Computed values

* In2Ag5Au (space group Pbam, orthorhombic), neutral indium on the silver site (site 2 of 3), 32 atoms per supercell: r²SCAN density of states within about 0.4 eV of the Fermi level 0.283 states/eV per atom
* IrZr3 (space group I-42m, tetragonal): GGA-PBEsol density of states within about 0.4 eV of the Fermi level 1.126 states/eV per atom
* GaCd8P15 (space group P1, triclinic): HISS calculated widest gap near the Fermi level 1.087 eV, calculated gap between filled and empty levels 1.087 eV
* ditantalum silicide (space group Pnma, orthorhombic): PET-OMat-S (machine-learned potential) formation energy -0.51 eV/atom; vs lab value: Ta2Si (tetragonal, I4/mcm): formation enthalpy = -125.6 kJ/mol
* ZrY14La (space group P4/mmm, tetragonal), neutral yttrium-site vacancy (site 2 of 5), 32 atoms per supercell: r²SCAN mean outward shift of the defect site's first shell of neighbours 0.027 Å, largest shift of a host atom 0.073 Å
* ordered ZnS0.6Se0.4 (space group C2, monoclinic): DD-RSH-CAM calculated band gap 3.47 eV
* Ca2RhZn3, (10-10) film, about 9 Å thick (on the ordered crystal's own axes), with Sr for the outermost Ca: r²SCAN density of states within about 0.2 eV of the Fermi level 0.530 states/eV per atom
* Y2ScAlN4 (space group I-4), O substituting for N, 6.25% O: r²SCAN lattice constant a 4.980 Å, lattice constant c 9.688 Å, mean distance from the doped site to its 4 nearest neighbours 2.173 Å, change in volume per atom -0.038 %
* ZnLiFrSe2 (space group I-4m2, tetragonal): r²SCAN mean electron effective mass 0.19 m_e
* ordered Ge0.2Si0.8 (space group I4_1/amd, tetragonal), tin substituting for germanium, 1 in every 10 substituted: GGA-PBEsol substitution energy 0.51 eV
* Ru2MnNb (space group P4/mmm, tetragonal), titanium substituting for manganese, 1 in every 8 substituted: r²SCAN (remark: doubtful: it includes the strain energy of another functional's geometry) substitution energy -1.20 eV
* NaPSe3 (space group P-1, triclinic), neutral selenium-site vacancy (site 1 of 3), 30-atom host supercell, chemical potentials taken from the elemental phases: AM05 (remark: doubtful: it includes the strain energy of another functional's geometry) formation energy 0.89 eV
* InHg2CuSe4 (space group Cm, monoclinic): MS0 calculated band gap 0.00 eV
* Ti2CF2 MXene, neutral interstitial fluorine, 35-atom host supercell, chemical potentials taken from the elemental phases: LDA (remark: doubtful: it includes the strain energy of another functional's geometry) formation energy -2.56 eV
* CuCo4, (110)-oriented film, t_film ≈ 12 Å, surface ∥ parent {210}_cubic, outermost Co → Ni: HSE calculated band gap 0.00 eV
* ZrRuI6 (space group P31m), Y substituting for Zr, 1 in 6: r2SCAN+D3(BJ) substitution energy -0.73 eV
* Mo2TlNdO8 (space group P4/nnc, tetragonal), vanadium substituting for molybdenum, 1 in every 4 substituted: PBEsol+SOC (remark: doubtful) net spin moment of the cell 4.9 μB, largest spin moment on one atom 2.459 μB, largest orbital moment on one atom, in size 1.807 μB
* Pb2AlNaO6 (space group R3, rhombohedral): GGA-PBEsol formation energy -1.60 eV/atom
* GaAl2N2P (space group P1), neutral P vacancy (next to 3 Al and 1 Ga), 24-atom cell, from the pure elements: PET-OMat-S (machine-learned potential) formation energy 1.75 eV
* SnZrHf2Se8 (space group P3m1, trigonal): DD-r2SCANH calculated widest gap near the Fermi level 1.171 eV, calculated gap between filled and empty levels 1.171 eV
* Sn4Ga2In5 (space group C2/m, monoclinic), neutral gallium-site vacancy, 33-atom host supercell, chemical potentials taken from the elemental phases: PET-MAD-S 1.6 (machine-learned potential) formation energy -0.01 eV
* ordered Cd0.8Zn0.2Te (space group I-4, tetragonal), (100) surface, 5.1 Å thick layer: GGA-PBEsol calculated band gap 1.54 eV; vs lab value: Cd0.8Zn0.2Te (alloy, F-43m): optical gap = 1.57 eV (300 K, transmission cut-on energy, optical transmission)
* Y4N2STe2 (space group C2/m): HSE volume 24.1 Å³/atom
* Y2ZrZn3 (space group P-3m1), neutral Zr-on-Zn antisite (8-fold site), 36-atom cell: r²SCAN density of states within about 0.4 eV of the Fermi level 0.839 states/eV per atom
* AlGa3N3P (space group Pm, monoclinic), neutral gallium-site vacancy (site 3 of 3), 32-atom host supercell, chemical potentials taken from the elemental phases: r2SCAN+rVV10 formation energy 1.97 eV
* AlVO3 (space group P2_1/m, monoclinic), (010) surface, 12.2 Å thick layer: GGA-PBEsol (remark: not the ground state; doubtful: the cell isn't fully relaxed) net magnetic moment 0.30 μB/atom
* rubidium copper trifluoride, (100)-oriented film, ≈12 Å thick, F → H substitution at the outermost F sites: r²SCAN net magnetic moment 0.11 μB/atom
* Cu2MgSiS4 (space group Pmn2_1, orthorhombic), selenium substituting for sulfur (site 2 of 3), 1 in every 16 substituted: HSE calculated widest gap near the Fermi level 2.952 eV, calculated gap between filled and empty levels 2.952 eV; vs lab value: undoped Cu2MgSiS4 (Pmn21): band gap = 3.2 eV (powder, UV/Vis/NIR diffuse reflectance)
* AlV3Nb2 (space group R-3m, rhombohedral): PET-MAD-S 1.6 (machine-learned potential) elastic constant C44 66.55 GPa, Poisson's ratio (Hill average) 0.336, longitudinal speed of sound in a polycrystal 5.689 km/s, transverse speed of sound in a polycrystal 2.825 km/s, elastic Debye temperature 378.3 K
* V2Pd5 (space group C2/c): HSE net magnetic moment 0.64 μB/atom
* In2GaAlAs4 (space group I-42m), Pb substituting for Ga, 1 in 5: LDA (remark: doubtful: it includes the strain energy of another functional's geometry) substitution energy 1.28 eV
* ordered Zr0.5Ti0.5B2 (space group P6/mmm, hexagonal), (11-20) surface, 7.7 Å thick layer: LDA calculated band gap 0.00 eV